First-principles data

Within GGA-PBE, K₄Sb₂O₅ (Amm2, #38) is found to have a cell parameter a of 6.484 Å, a lattice parameter b of 3.881 Å, a unit-cell edge length c of 18.93 Å, a calculated density of 3.345 g/cm3, an average nearest-neighbor distance of 2.252 Å and a shortest bond length from K to its first coordination sphere of 2.671 Å. Within GGA-PBEsol, ordered Sn₀.₃Ge₀.₆Si₀.₁ (R3m, #160) is found to have a volume of 26.0 Å3/atom. Within PBE+U, europium magnesium silicide (EuMgSi) (Pnma, #62) is found to have a largest single-site spin moment (m_max) of 6.740 Bohr magnetons. Measurements on it find an ordered moment of 6.74 μB (for Eu, 5.5 K, neutron powder diffraction). Within PET-OMAD-S (machine-learned potential), open-framework elemental silicon (Si24) (Cmcm, #63) is found to have a minimum optical phonon frequency ω_min at the Γ point (imaginary modes negative) of 54.57 cm⁻¹. Within GGA-PBEsol, potassium tantalum bismuth oxide (K₂TaBiO₆) (Pm, #6) (fixed K₂TaNbO₆ cell) (remark: doubtful) is found to have a density of states within about 0.2 eV of the Fermi energy of 0.052 states/eV per atom. Within PET-MAD-S 1.6 (machine-learned potential), ordered CuAl₀.₅Ga₀.₅S₂ (I4̄, #82) is found to have a volume of 18.5 Å3/atom. ordered Sn₀.₂₅Ge₀.₇₅O₂ (Immm, #71) (under uniaxial strain of +0.8% in the [010] direction) was studied in GGA-PBEsol, where its volume equals 10.2 Å3/atom. Within PBE+U, rubidium potassium chromium fluoride (RbKCrF₅) (C2/m, #12) is found to have a ΔH_f of -3.12 eV/atom.